* SnZrSi$_2$O$_8$ (space group Pmmm, #47): rigid-ion Morse (force field) mean atomic volume 10 A^3/atom
* GeSb$_2$SeTe$_3$ (space group R3m, #160), two-dimensional crystal, 1-layer slab: LDA (remark: doubtful) CBM depth below vacuum 4.3 eV
* ordered ZnSe$_{0.5}$Te$_{0.5}$ (space group P3m1, #156), (11$\bar{2}$0) face, slab thickness = 8.3 Å: HSE06@PBE calculated bandgap 2.8 eV [lab value: bulk ZnSe0.5Te0.5 (alloy, F-43m): band gap = 2.3 eV]
* ordered PbSe$_{0.25}$Te$_{0.75}$ (space group P4/mmm, #123), point defect Sb$_\text{Te}$ (site 2 of 2), dopant: Sb, 16.7%: r2SCAN length of lattice vector a 4.537 Å, unit-cell parameter c 12.93 Å, mean dopant–neighbour distance over the 6 closest atoms 3.234 Å, relative change in volume per atom -1.039 %
* gallium monoarsenide (space group P3m1, #156), point defect Cd$_\text{Ga}$, substitution level 1/18: PBE length of lattice vector a 4.078 Å, unit-cell parameter c 6.718 Å, mean dopant–neighbour distance over the 4 closest atoms 2.607 Å, relative change in volume per atom 0.926 %
* Ni$_2$AlSb (space group Pmn2$_1$, #31): LDA density of states within about 0.4 eV of the Fermi energy 0.346 states/eV per atom
* ordered Ga$_{0.5}$Al$_{0.5}$Sb (space group R3m, #160), (11$\bar{2}$0) face, slab thickness = 6.5 Å: PBE+D3 (remark: doubtful: it includes the strain energy of another functional's geometry) specific surface energy 0.7 J m-2
* ordered Na$_{0.5}$Li$_{0.5}$AuGe (space group Imm2, #44), neutral point defect V$_\text{Au}$, 24 atoms per supercell: r2SCAN density of states within about 0.4 eV of the Fermi energy 0.262 states/eV per atom
* SnGe4STe4 (space group Cm): rVV10 length of lattice vector a 7.359 Å, b 4.248 Å, unit-cell parameter c 18.57 Å
* Li$_2$Sr$_2$Mg$_2$O$_5$ (space group P$\bar{3}$m1, #164), neutral point defect V$_\text{Sr}$, 33 atoms per supercell: r2SCAN cell spin magnetic moment 2 μ_B, largest single-site spin moment (m$_{max}$) 0.229 μ_B
* Ni$_3$Pt$_5$GeSi$_7$ (space group Pm, #6): PET-OMat-S (machine-learned potential) isotropic shear modulus μ (Hill approximation) 64.97 GPa, modulus of elasticity (Hill average) 172.4 GPa, max. Γ phonon freq. (computed cell) 422.7 cm-1, ΔE$_{mix}$ vs. Pm Ni$_8$GeSi$_7$ and Pm Pt$_8$GeSi$_7$ 2.306 meV atom⁻¹
* YScN2 (space group P4/mmm), (110) surface, 7.1 Å film: PBE CBM depth below vacuum 3.0 eV
* LiZn, (111)-cut slab, around 14 angstroms thick, outermost zinc swapped out for cadmium: PBEsol density of states within about 0.2 eV of the Fermi energy 0.425 states/eV per atom
* Al$_4$GeO$_8$ (space group C2/m, #12), (001) face, slab thickness = 22.8 Å: r2SCAN calculated bandgap 2.5 eV
* ZrSnS$_4$ (space group P2/m, #10), two-dimensional crystal, 2 ML: HSE03 calculated bandgap 0.8 eV
* NbVN$_2$ (space group P3m1, #156): WC (remark: doubtful: it includes the strain energy of another functional's geometry) formation enthalpy -1.1 eV per atom
* Ti4C3N (space group Pm-3m), O substituting for N, 1 in 4: PBEsol substitution energy -2.0 eV
* CaGaAl$_2$As (space group P3m1, #156), (11$\bar{2}$0) face, slab thickness = 4.2 Å: PBE ionization potential 4.2 eV
* ordered In$_{0.75}$Ga$_{0.25}$Se$_{0.75}$S$_{0.25}$ (space group P3m1, #156), point defect Si$_\text{Ga}$, substitution level 1/4: PBE+D3(BJ) length of lattice vector a 3.934 Å, unit-cell parameter c 16.41 Å, mean dopant–neighbour distance over the 4 closest atoms 2.449 Å, relative change in volume per atom -0.188 %
* MgSc$_2$GeO$_6$ (space group P2$_1$/c, #14), (010) face, slab thickness = 8.0 Å: rigid-ion Morse (force field) specific surface energy 1.8 J m-2
* CoRuAl$_2$ (space group P4/mmm, #123), (110) face, slab thickness = 10.3 Å: RPBE density of states within about 0.2 eV of the Fermi energy 0.783 states/eV per atom
* PtCu$_3$ (space group Pmmm, #47), (110) face, slab thickness = 6.5 Å: PBE WF 5.0 eV
* GeSi3O8 (space group Cmmm), neutral O vacancy (site 2 of 3), 24-atom cell: r2SCAN average nearest-neighbor outward relaxation at the defect site -0.029 Å, maximum host-atom displacement 0.079 Å
* CrMnTe$_2$ (space group P$\bar{3}$m1, #164): PBEsol total magnetic moment per atom 1.8 μ_B/atom
* ordered In$_{0.5}$Ga$_{0.5}$As (space group P3m1, #156), neutral point defect As$_\text{i}$, 36 atoms per supercell: PBEsol (remark: doubtful) cell spin magnetic moment 0.250 μ_B, largest single-site spin moment (m$_{max}$) 0.030 μ_B
* α-quartz beryllium difluoride (space group P3$_1$21, #152), point defect Li$_\text{Be}$, dopant: Li, 5.56%: PBE length of lattice vector a 4.881 Å, unit-cell parameter c 5.333 Å, mean dopant–neighbour distance over the 4 closest atoms 1.814 Å, relative change in volume per atom 2.620 %
* ordered YSc$_{0.5}$Al$_{0.5}$N$_2$ (space group R3m, #160), point defect C$_\text{N}$ (next to 3 Al and 3 Y), substitution level 1/16: PBEsol cell spin magnetic moment 0.969 μ_B, largest single-site spin moment (m$_{max}$) 0.358 μ_B
* HfTaC$_2$ (space group R$\bar{3}$m, #166), point defect N$_\text{C}$, dopant: N, 12.5%: PBEsol density of states within about 0.4 eV of the Fermi energy 0.266 states/eV per atom
* ordered Al$_{0.5}$In$_{0.25}$Ga$_{0.25}$Se, neutral point defect V$_\text{Se}$ (next to 2 Al and 1 Ga) in a sheet, 32 atoms per supercell: PBEsol calculated largest energy gap near the Fermi level 1.078 eV, calculated highest occupied to lowest unoccupied eigenvalue gap 1.078 eV
* ThCr2Si2-type BaRu$_2$As$_2$: LDA calculated bandgap 0.0 eV [lab value: band gap = 0 eV (a metal, no gap)]
* Sn3Si5Ge8 (space group P1), neutral Sn vacancy (site 2 of 3), 32-atom cell, from the pure elements: PBEsol (remark: doubtful: it includes the strain energy of another functional's geometry) E$_{form}$ 2.9 eV
* rock-salt aluminium nitride: PBE calculated bandgap 4.4 eV [lab value: AlN (wurtzite, P63mc): band gap = 6.0 eV (300 K)]